With DFT (PBEsol), we obtain for CuIr$_7$ in Fm$\bar{3}$m (-1% biaxial strain parallel to (001)) a V/N of 14 Å³/atom.
With r2SCAN+D3(BJ), we obtain for 3R-NbS$_2$ (1 GPa) an a-axis lattice constant of 3.319 Å, a c-axis lattice parameter of 17.86 Å, a calculated density of 4.591 g/cm³, an average nearest-neighbor distance ⟨d$_{NN}$⟩ of 2.465 Å, a distance from niobium to the closest atom in its first coordination shell of 2.463 Å and a longest Nb bond length in the first coordination shell of 2.468 Å. Experimentally, NbS2 (rhombohedral, R3m) at ambient pressure has a = 3.33, c = 17.891 Å and a density of 4.4 g/cm³ (298 K).
With mTASK, we obtain for KCrTeO$_6$ in P312 (5 GPa) a calculated band gap of 0.7 eV.
Calculations on Zr$_2$OF$_5$ in I4/mmm with PBEsol+U yield an electronic DOS in a window of about ±0.2 eV centered on the Fermi energy of 0.466 states/eV per atom.
With HSE12s, we obtain for Ba$_2$N$_6$BrF in Pm a calculated lowest direct bandgap of 5.326 eV.
Calculations on CdHg3Te4 in I-42m with DFT (PBEsol) yield a Hill shear modulus of 14.08 GPa, an isotropic Young's modulus in the Voigt–Reuss–Hill (VRH) scheme of 37.98 GPa, a c$_{11}$ of 52.57 GPa, a c$_{12}$ of 36.43 GPa, a c$_{13}$ of 36.46 GPa and a c$_{33}$ of 52.62 GPa.
With DFT (PBEsol), we obtain for GdCuSTe in R$\bar{3}$m a largest atomic spin magnetic moment of 6.749 μ_B.
With DFT (r2SCAN), we obtain for Ba$_2$SrY$_3$Ag$_3$Ga$_3$ in Imm2 a formation enthalpy of -0.3 eV per atom.
Calculations on Au3Ag6Sn2Bi in P3m1 with DFT (PBEsol) yield a formation enthalpy of 0.0 eV per atom.
Calculations on PtTlSe in C2/m with PET-OMat-S (machine-learned potential) yield a compression modulus of 18 GPa.
Calculations on AuRh$_7$ in Fm$\bar{3}$m with GFN1-xTB (tight binding) yield a V/N of 15 Å³/atom.
With EAM (force field), we obtain for Pt3AgCu4 in Pmm2 (-1% uniaxial strain along [010]) a strain-induced change in total energy of 0.260 meV atom⁻¹ and a uniaxial stress (+ tensile, − compressive) of -0.604 GPa.
With HSE12s, we obtain for NiCo$_3$Ge$_3$Si in R3 (-2.4% biaxial strain parallel to (10$\bar{1}$0)) a calculated band gap of 0.0 eV.
Calculations on MoCo3Si4 in R3 (+3% biaxial strain in the (10-10) plane) with DFT (r2SCAN) (remark: doubtful) yield a strain-induced change in total energy of 22.88 meV atom⁻¹.
Calculations on Ta$_5$Sn$_2$C$_3$ in R$\bar{3}$m with MS-PBEl (remark: doubtful: it includes the strain energy of another functional's geometry) yield a formation enthalpy of -0.4 eV per atom.
Calculations on La5Y3Sb8 in R-3m (+2.25% biaxial strain in the (0001) plane, other dimensions held) with hybrid DFT (HSE06) yield a strain-induced change in total energy of 13.14 meV atom⁻¹ and a direction-averaged in-plane stress σ$_{ip}$ (positive for tension) of 2.788 GPa.
Calculations on MgScInSiO$_6$ in R3 with BEEF-vdW yield a V/N of 11 Å³/atom.
With WC, we obtain for HfTi$_2$Zn$_2$Al$_2$ in C2/m (+1.5% biaxial strain parallel to (001)) an electronic DOS in a window of about ±0.4 eV centered on the Fermi energy of 0.769 states/eV per atom.
Calculations on LaIrSbO$_6$ in P$\bar{3}$1c with MS-B86bl yield an electronic DOS in a window of about ±0.4 eV centered on the Fermi energy of 0.450 states/eV per atom, an electron spin polarization in an energy window around E$_F$ of -56.30 % and a largest atomic spin magnetic moment of 0.648 μ_B.
With DFT (PBEsol), we obtain for Fe$_2$Ru$_9$Cu in P4/mmm a V/N of 13 Å³/atom.
Calculations on zircon-type ScVO$_4$ in I4$_1$/amd (uniaxial ε_[001] = -3.6%, ε$_⊥$ = 0) with r2SCANh yield a calculated band gap of 4.1 eV. When unstrained ScVO4 (I41/amd) is measured, the optical gap is 3.49 eV (77 K, lowest band of the luminescence excitation spectrum).
Calculations on Ti4GeC2P in P-6m2 with DFT (PBEsol) yield an electronic DOS in a window of about ±0.2 eV centered on the Fermi energy of 0.384 states/eV per atom.
Calculations on PtPd$_8$ in I4/mmm with DFT (r2SCAN) yield a V/N of 15 Å³/atom.
With BEEF-vdW, we obtain for FeGaSi in C2/m (remark: doubtful: it includes the strain energy of another functional's geometry) a formation enthalpy of -0.1 eV per atom.
With DFT (r2SCAN), we obtain for Sr$_2$PI in R$\bar{3}$m a V/N of 35 Å³/atom.
Calculations on Cr2MoVN4 in P3m1 (P3m1 order with 4% unlike pairs) with WC (remark: doubtful: it includes the strain energy of another functional's geometry) yield a formation enthalpy of -1.1 eV per atom.
With hybrid DFT (HSE06), we obtain for Sr2MnWO6 in P21/c (+2.4% biaxial strain in the (100) plane, other dimensions held) (remark: not the ground state) a largest atomic spin magnetic moment of 4.463 μ_B, a strain-induced change in total energy of 13.81 meV atom⁻¹ and a direction-averaged in-plane stress σ$_{ip}$ (positive for tension) of 6.750 GPa. Experiment gives unstrained Sr2MnWO6 (P21/c) an ordered moment of 4.54 μB (for Mn, 2.4 K, neutron powder diffraction).
With PBEsol+SOC, we obtain for Sr$_2$CoGe in R3m (-1% [0001] uniaxial strain) an electronic DOS in a window of about ±0.2 eV centered on the Fermi energy of 1.035 states/eV per atom, a strain-induced change in total energy of 0.365 meV atom⁻¹ and a uniaxial stress (+ tensile, − compressive) of -0.377 GPa.
With hybrid DFT (HSE06), we obtain for Sr$_2$CaMgCu$_4$As$_4$ in C2/m (in the Sr$_2$CaMgCu$_4$P$_4$ lattice) a calculated band gap of 0.0 eV.
Calculations on Ge$_8$Cd$_2$SeS$_5$Te$_4$ in Cm with DFT (PBEsol) yield a calculated density of 5.747 g/cm³, an average nearest-neighbor distance ⟨d$_{NN}$⟩ of 2.600 Å, an a-axis lattice constant of 31.98 Å, a b lattice parameter of 3.978 Å, a c-axis lattice parameter of 7.087 Å and an angle β between the conventional lattice vectors a and c of 94.33 °.
Calculations on C$_8$H$_5$ClN$_4$ in P$\bar{1}$ with DFT (r2SCAN) yield an average electron effective mass of 2.31 mₑ.
With hybrid DFT (HSE06), we obtain for Ca$_2$PtNi$_3$ in R$\bar{3}$m a compression modulus of 106 GPa.